Computed values

With r²SCAN, quasi-harmonic to first order, we obtain for MgSr2BaSi2O8 (P-3m1) a mean linear thermal expansion at 300 K by r2SCAN of 12.5 10⁻⁶/K, a mean linear thermal expansion from 300 to 1000 K by r2SCAN of 13.8 10⁻⁶/K, a mean Grüneisen parameter at 300 K by r2SCAN of 1.73 and a thermal pressure coefficient at 300 K by r2SCAN of 3.99 MPa/K.

With HSE06, we obtain for 3C-germanium carbide a calculated band gap of 2.39 eV.

With r2SCAN, we obtain for FeMo5V6 (Immm) a lowest plasma frequency of any direction of 5.38 eV, a highest plasma frequency of any direction of 6.40 eV, a plasma frequency along a of 5.38 eV, a plasma frequency along b of 6.40 eV, a plasma frequency along c of 5.67 eV and a root-mean-square Fermi velocity of 5.46 10⁵ m/s.

Calculations on a (102) slab of Ti2ZrSb (P42/mmc) with r2SCAN yield a work function of 3.79 eV.

With r2SCAN, we obtain for a (332) slab of V2B (I4/mcm) a surface energy of 3.61 J/m2.

When Cu2ZnSnS4 (I-4) is measured, the thermal conductivity is 5.1 W/(m K) (single crystal, 295 K, 3-omega method). With Boltzmann equation in r²SCAN, we obtain for kesterite copper zinc tin sulphide a share of the lattice thermal conductivity that is tunnelling between modes at 300 K by the Boltzmann equation in r2SCAN of 1.44 %, a ratio of the best direction's lattice thermal conductivity to the worst's at 300 K by the Boltzmann equation in r2SCAN of 1.03, a lattice thermal conductivity in its worst direction at 300 K by the Boltzmann equation in r2SCAN of 9.33 W/(m K), a mean width of the phonons, as a share of their frequency, at 300 K by the Boltzmann equation in r2SCAN of 2.09 %, a mean lattice thermal conductivity at 300 K by the Boltzmann equation in r2SCAN of 9.43 W/(m K) and a mean lattice thermal conductivity in r2SCAN at 300 K in grains of 20 nm of 1.85 W/(m K).

With PBEsol, with HSE06's band energies, we obtain for Be2TeS (I-42d) a momentum relaxation time of holes of 94 fs, a hole mobility along c, where the crystal is tetragonal, trigonal or hexagonal of 270 cm²/(V s), a hole mobility from full matrix elements, along the best axis of 270 cm²/(V s), a size of the Seebeck coefficient with 10¹⁸ holes per cm³, by that model of 400 μV/K, a holes' density-of-states mass on HSE06's bands of 0.68 mₑ and an electron mobility in the basal plane, where the crystal is tetragonal, trigonal or hexagonal of 650 cm²/(V s).

Calculations on Li6Cd3In (P21/m) with r²SCAN, from the Fermi surface yield a mean plasma frequency of 5.05 eV.

Calculations on Lu2SrS4 (Pnma) with the Bethe-Salpeter equation for an X-ray absorption spectrum (on r²SCAN's bands) (remark: at one of S's 4 sites) yield a cross-section at the first peak of the S K edge by the Bethe-Salpeter equation of 0.24 Mb.

Experimentally, MoGe2 (Pnma) has a volume of 15.65 Å³/atom (diffraction). Calculations on MoGe2 (molybdenum digermanide) (P6222) with r2SCAN yield a volume of 15.0 Å³/atom.

Calculations on Ni2YGe2 (I4/mmm) with r2SCAN yield a calculated band gap of 0.00 eV.

With ensemble Monte Carlo (on r²SCAN's valleys corrected by HSE06), we obtain for BeZn4S5 (I-4m2) a drift velocity of electrons at 100 kV/cm of 1.72 10⁷ cm/s.

Calculations on Zn2Au6Cu (P42/mnm) with Meep, on r²SCAN yield a wire-grid extinction ratio at 365 nm of 19.4 dB and a wire-grid transmittance at 365 nm of 63 %.

With PBEsol, we obtain for ZnAl5O8 (F-43m) a formation energy of -2.67 eV/atom.

Calculations on hexagonal GaYO3 (P63cm) with DD-RSH-CAM with spin-orbit coupling yield a calculated band gap of 6.07 eV.

Calculations on Ca2ScNbO6 (P21/c) with HSE06 yield a net magnetic moment of 0.00 μB/atom.

With r2SCAN, we obtain for Ti3ZrN3 (R3m) (remark: the magnetic order is undecided) a largest atomic moment of 0.23 μB, a magnetisation of 0.00 T, a size of the spin polarisation at Fermi level of 0.00 % and a lead of parallel spins over the best other order of -1 meV per magnetic atom.

With Boltzmann equation in r²SCAN+rVV10, we obtain for CdHgMg2Te4 (I-42m) a share of the lattice thermal conductivity that is tunnelling between modes at 300 K by the Boltzmann equation in r2SCAN of 5.00 %, a ratio of the best direction's lattice thermal conductivity to the worst's at 300 K by the Boltzmann equation in r2SCAN of 1.44, a lattice thermal conductivity in its worst direction at 300 K by the Boltzmann equation in r2SCAN of 1.26 W/(m K), a mean width of the phonons, as a share of their frequency, at 300 K by the Boltzmann equation in r2SCAN of 2.40 % and a mean lattice thermal conductivity in r2SCAN with dispersion forces at 300 K of 1.63 W/(m K).

With Slack's formula on r²SCAN+rVV10's elastic constants, we obtain for Pt3ZnO6 (Cmmm) a lattice thermal conductivity at 300 K by Slack's formula of 3.4 W/(m K).

Calculations on shandite Sn2Ni3S2 (gap: HSE06, wavelength: 248, period: 100, width: 30, height: 225) with Meep, on r²SCAN+rVV10 yield a wire-grid extinction ratio at 248 nm of 47.0 dB and a wire-grid transmittance at 248 nm of 30 %.

In experiments on CaO (Fm-3m), the band gap is 7.0 eV. Calculations on rock-salt CaO (Fm-3m) with DD-r²SCANH yield a calculated band gap of 6.73 eV.

Calculations on YZn11Al (Imm2) with r2SCAN yield a volume of 15.2 Å³/atom.

With phonons at Γ and the response to a field (r²SCAN+rVV10), we obtain for Sr2SeS (R-3m) a static permittivity, as AMSET was given it of 10.2 and a polar phonon's effective energy of 31 meV.

With phonons alone in r²SCAN, at 300 K, we obtain for Sc4AsSe3 (Pm-3m) a mean free path of electrons at 300 K in r2SCAN of 4.1 nm.